Computed values

Compound & Symmetry & System & measured & Functional & Result \\
\hline
La3ReO8 & Cmcm & - & - & PBE & computed minimum vertical band gap 1.940 eV \\
TiPBr & P3m1 & -1.5% biaxial strain in the (0001) plane & - & PBE+D3(BJ) & average volume per atom 20 Å3/atom \\
tetragonal bilayer strontium ruthenate & - & under uniaxial strain of -1.5% in the [110] direction & - & PBE & computed band gap 0.0 eV \\
MoNi2Sn & Fm-3m & ε_biax = +1.5% in the (001) plane & - & PBE & total magnetic moment per atom 0.3 μB/atom \\
CdSnO2 & P4mm & - & - & LDA & electron band mass 0.32 m_e \\
CuCo6 & Cmcm & - & - & PBEsol & total magnetic moment per atom 1.4 μB/atom \\
Nb3MoCrN5 & P3m1 & - & - & r²SCAN & computed band gap 0.0 eV \\
MgSiPAs & R3m & - & - & LAK & electronic density of states near the Fermi level (within about 0.2 eV) 0.159 states/eV per atom; mean Fermi speed 2.654 10⁵ m/s \\
antimony selenide (Sb2Se3) & Pnma & under uniaxial strain of +2% in the [010] direction & unstrained Sb2Se3 (Pnma): volume 26.92 Å³/atom (diffraction) & PBE+D3(BJ) & average volume per atom 27 Å3/atom \\
Ga2AlSb3 & Imm2 & - & - & PBE & computed band gap 0.5 eV \\
ordered Sn0.5Ge0.5N & Ima2 & ε_biax = +1.5% in the (010) plane & - & PBE & computed band gap 0.8 eV \\
ZnWO4 & P2/c & -1.5% uniaxial strain along [100] & - & PBEsol & maximum first-shell Zn–neighbour separation r_max 2.181 Å; mean transverse normal strain 0.492 % \\
GaAlPBi & Pmm2 & on the lattice of GaAlPSb & - & PBEsol & average nearest-neighbor distance 2.453 Å; average Bi-site bond length (4 nearest neighbors) 2.635 Å \\
CSi3 & P3m1 & under uniaxial strain of -1.2% in the [0001] direction & - & PET-OMAD-S (machine-learned potential) & strain energy 1.761 meV/atom; uniaxial stress (+ tensile, − compressive) -3.330 GPa \\
CuTaS3 & Amm2 & - & - & PBEsol & length of lattice vector a 3.813 Å; lattice parameter b 7.611 Å; unit cell dimension c 5.959 Å; ρ_calc 6.542 g/cm³; average nearest-neighbor distance 2.334 Å \\
MoSiC2 & P6_3mc & - & - & PET-OMat-S (machine-learned potential) & bulk modulus B 199 GPa \\